Computed values

With HSE03, we obtain for Zr3TiSe8 [Pmm2] a computed electronic band gap of 0.85 eV.
Calculations on O6 Si2 Zr1 [C222, orthorhombic] (at p = 6 GPa) with HSE06@PBE yield a computed electronic band gap of 6.80 eV.
With HSEsol, we obtain for Ge2 Sc2 Te5 [P3̄m1, trigonal] a computed electronic band gap of 1.10 eV.
With PBE0@PBE, we obtain for S3 Se1 W2 [P6̄m2, hexagonal] (ordered P6̄m2 structure with 20% unlike-atom pairs) a computed electronic band gap of 1.62 eV.
With HSE06, we obtain for Bi1 O3 Sc1 [R3c, rhombohedral] ((0001)-plane biaxial strain: -1.5%, cell clamped out of plane) a computed electronic band gap of 4.20 eV.
Calculations on 2H-AgInO₂ with HSEsol yield a computed electronic band gap of 1.59 eV. Measurements on AgInO2 (R-3m) find an optical gap of 1.9 eV (optical onset).
With GFN1-xTB (tight binding), we obtain for 21R-SiC (uniaxial strain ∥ [11̄00]: -3%, transverse dimensions constant) a computed electronic band gap of 1.96 eV. As measured, unstrained SiC (21R, R3m) has a band gap of 2.86 eV (exciton energy gap, at 4.2 or 6 K).
Calculations on CdSnO2 [Pmm2] with HSE06@PBE (remark: doubtful: the step to a band edge, which was taken from another method's bands, may not hold here) yield a computed electronic band gap of 0.85 eV.
With PBE, we obtain for Ge5Si7 [Cm] (-1% biaxial strain in the (001) plane) a computed electronic band gap of 0.54 eV.
With LDA, we obtain for Br3 Cl3 Cu2 Rb2 [Cm, monoclinic] (constrained to the Cs₂Cu₂Cl₃Br₃ lattice) (remark: doubtful) a computed electronic band gap of 0.00 eV.
With HSE06@PBE, we obtain for Bi1 F1 S2 Sr1 [P4/nmm, tetragonal] a computed electronic band gap of 1.25 eV. Experiment gives it a band gap of 1.07 eV (tetragonal layered, powder, optical absorption).
Calculations on Nb2 S1 Se2 Te1 [P3m1, trigonal] (biaxial ε∥ = -0.5%, (0001) plane) with PBE+D3(BJ) yield a computed electronic band gap of 0.00 eV.
Calculations on Ga3AlN4 [Cm] (+2.4% uniaxial strain along [001], other dimensions held) with HSE06@PBE yield a computed electronic band gap of 3.50 eV. Measurements on Ga3AlN4 (alloy, P63mc) find a band gap of 3.95 eV (film, 106 nm, 300 K, spectroscopic ellipsometry).
Calculations on Mg3 Se1 Te2 [P3̄m1, trigonal] with PBEsol yield a computed electronic band gap of 0.46 eV.
With GW (G0W0 from PBE), we obtain for Bi2 Ga1 In1 O6 [P6̄m2, hexagonal] a computed electronic band gap of 2.03 eV.
With PBEsol, we obtain for O3 Pb1 Ti1 [P6₃/mmc, hexagonal] (constrained to the BaTiO₃ lattice) a computed electronic band gap of 1.94 eV.
Calculations on thortveitite-type In₂Si₂O₇ with TPSS yield a computed electronic band gap of 3.12 eV.
Calculations on Al2 Ga1 In2 N8 Y3 [Cm, monoclinic] (+2.4% [100] uniaxial strain) with AM05 yield a computed electronic band gap of 1.13 eV.
Calculations on a two-dimensional (2D) nanosheet of Se1 Te1 Ti1 (constrained to the MoSeTe lattice) with HSE06 yield a computed electronic band gap of 0.00 eV.
With MS2, we obtain for Cs2AlGaS4 [C2] (+2.4% biaxial strain in the (001) plane) a computed electronic band gap of 3.70 eV.
With PBE, we obtain for Ni6MnO8 [R-3m] (+1% biaxial strain in the (0001) plane) (remark: doubtful) a computed electronic band gap of 0.96 eV.
Calculations on cubic perovskite BaZrO₃ (at p = 4 GPa) with LDA yield a computed electronic band gap of 3.16 eV. As measured, BaZrO3 (cubic perovskite, Pm-3m) at ambient pressure has a band gap of 5.3 eV.
With r2SCAN+rVV10, we obtain for Bi1 Sb3 Se2 Te4 [Cm, monoclinic] (+1.5% [010] uniaxial strain) (remark: doubtful: the gap is so narrow that the bands may be crossed or inverted) a computed electronic band gap of 0.06 eV.
Calculations on Cu1 Sb1 Se2 [P3m1, trigonal] with HSE06 yield a computed electronic band gap of 0.00 eV. Measurements on Cu1 Sb1 Se2 (phase not stated) find a band gap of 1.1 eV (approximate).
Calculations on Cd2SnGeO6 [R3] with HSE06@PBE yield a computed electronic band gap of 2.59 eV.
With HSEsol, we obtain for B3NPAs [P3m1] a computed electronic band gap of 1.11 eV.
With WC, we obtain for AlSb [P4/mmm] a computed electronic band gap of 0.00 eV. Measurements on AlSb (zincblende, F-43m) find a band gap of 1.62 eV.
With LDA (VWN), we obtain for Cl1 P1 Zn2 [P3m1, trigonal] a computed electronic band gap of 0.00 eV.
Calculations on C1 P1 Ti1 W1 [R3m, rhombohedral] with PBEsol yield a computed electronic band gap of 0.00 eV.
With PBE, we obtain for Ba1 Bi2 Ru1 [I4/mmm, tetragonal] a computed electronic band gap of 0.00 eV.
With rev-vdW-DF2, we obtain for Mo1 S2 Se2 Ta1 [P3m1, trigonal] (biaxial ε∥ = +3%, (0001) plane) a computed electronic band gap of 0.00 eV.
With r²SCAN, we obtain for O3 Sc1 Y1 [R3̄c, rhombohedral] a computed electronic band gap of 4.44 eV. As measured, O3 Sc1 Y1 (phase not stated) has a band gap of 5.8 eV (film, co-sputtered on Ge).